First-principles data

crystal & space group & theory & result & experiment \\
\hline
C6H8MnO4S2 & P21212 & r2SCAN+rVV10 & volume 9.9 Å³ per atom & volume = 10.44 Å³/atom (294 K, diffraction) \\
CsAg(SeO4)2 & C2/m & r2SCAN & nearest neighbours (Se–O) 1.61 Å; nearest neighbours (Ag–O) 2.01 Å; nearest neighbours (Cs–O) 3.13 Å & - \\
RbSr2NpO6 & P21/c & r2SCAN & mean Bader charge (Rb) 0.85 e; mean Bader charge (Sr) 1.63 e; mean Bader charge (Np) 2.89 e; mean Bader charge (O) -1.17 e & - \\
V2(PO4)(P2O7) & P-1 & r2SCAN+U & elastic constant (C24) 16.8 GPa; elastic constant (C25) -2.8 GPa; elastic constant (C26) -15.9 GPa; elastic constant (C34) 5.1 GPa; elastic constant (C35) 4.9 GPa; elastic constant (C36) -16.5 GPa & - \\
Rb2CuBr3 & Pnma & r2SCAN+rVV10 & elastic constant (C44) 10.0 GPa; elastic constant (C55) 12.0 GPa; elastic constant (C66) 8.4 GPa & - \\
MoCr2PtN & P4/mmm & r2SCAN & states at the Fermi level per eV per atom of its element (Mo 4d) 1.24; states at the Fermi level per eV per atom of its element (Cr 3d) 0.54; states at the Fermi level per eV per atom of its element (Pt 5d) 0.36; states at the Fermi level per eV per atom of its element (N 2p) 0.11 & - \\
Hf6InN & R-3 & r2SCAN & reflectance (450 nm) 46 %; reflectance (550 nm) 49 %; reflectance (633 nm) 53 %; reflectance (650 nm) 54 % & - \\
Ba6Au3Sb & P21/m & r2SCAN & mean Bader charge (Ba) 1.13 e; mean Bader charge (Au) -1.62 e; mean Bader charge (Sb) -1.91 e & - \\
Rb3Au2TlBi2 & Pm & r2SCAN shifted to the HSE06 gap with spin–orbit coupling & theoretical onset above band gap 0.81 eV; onset of direct absorption at 10 per μm 1.06 eV; direct absorption at 589 nm 37 per μm; efficiency of an ideal solar cell 0.5 μm thick by direct absorption 0.1 % & - \\
Ba2Cu4InGe3 & P-4m2 & r2SCAN & electrons per atom (filled shells, Ba 5p) 6.0; band centre from the Fermi level (filled shells, Ba 5p) -13.11 eV; electrons per atom (filled shells, Cu 3d) 9.7; band centre from the Fermi level (filled shells, Cu 3d) -3.03 eV; electrons per atom (filled shells, In 5s) 1.4; band centre from the Fermi level (filled shells, In 5s) -5.36 eV & - \\
Ce6CdSi2S14 & P3 & r2SCAN & volume 23.1 Å³ per atom & - \\
HfVInC & P-6m2 & r2SCAN & electrons per atom (filled shells, Hf 5d) 3.0; electrons per atom (filled shells, V 3d) 3.8; band centre from the Fermi level (filled shells, V 3d) -2.17 eV; electrons per atom (filled shells, In 5s) 1.1; band centre from the Fermi level (filled shells, In 5s) -5.71 eV; electrons per atom (filled shells, In 5p) 2.3 & - \\
C12H20Ca2CuN6O22 & P-1 & r2SCAN+rVV10 shifted to the HSE06 gap & refractive index at long wavelengths 1.66; electronic permittivity 2.76; refractive index at 589 nm 1.69; birefringence at long wavelengths 0.254; birefringence at 589 nm 0.276; Abbe number 35 & - \\
Na2Cu(SeO4)2 & P-1 & r2SCAN+U & nearest neighbours (Se–O) 1.63 Å; nearest neighbours (Cu–O) 1.94 Å; nearest neighbours (Na–O) 2.34 Å & - \\
Pd3Pt4Au2 & P3m1 & r2SCAN & mean Bader basin volume (Pd) 14.6 Å³; mean Bader basin volume (Pt) 16.4 Å³; mean Bader basin volume (Au) 16.7 Å³ & - \\
C6H5BKN3 & P-1 & r2SCAN+rVV10 & electron mass (at 14° from the normal to the ab plane) 6.6 m_e; electron mass (at 18° from [110]) 12 m_e; electron mass (at 16° from [1−10]) 21 m_e & - \\